- CuIn2PS2 (I-4m2), (1 0 0) surface plane, 8.0 Å thin film: PBE+D3(BJ) electron affinity (EA) 4.4 eV
- Al5GaN6, thin (10-10)-oriented layer, ~9 Å thick ({11-20} of the parent hexagonal lattice), outermost Al replaced by In: optB88-vdW electron affinity (EA) 4.2 eV
- rock-salt ytterbium(II) telluride, (0 0 1) surface plane, 12.5 Å thin film: r²SCAN (remark: 4f levels left out) electron affinity (EA) 2.9 eV
- β-indium(II) selenide (P6_3/mmc), two-dimensional crystal, 3-layer: PBE+D3(BJ) electron affinity (EA) 4.7 eV; vs experiment: InSe (layered, R3m): electron affinity 4.45 eV (few layers)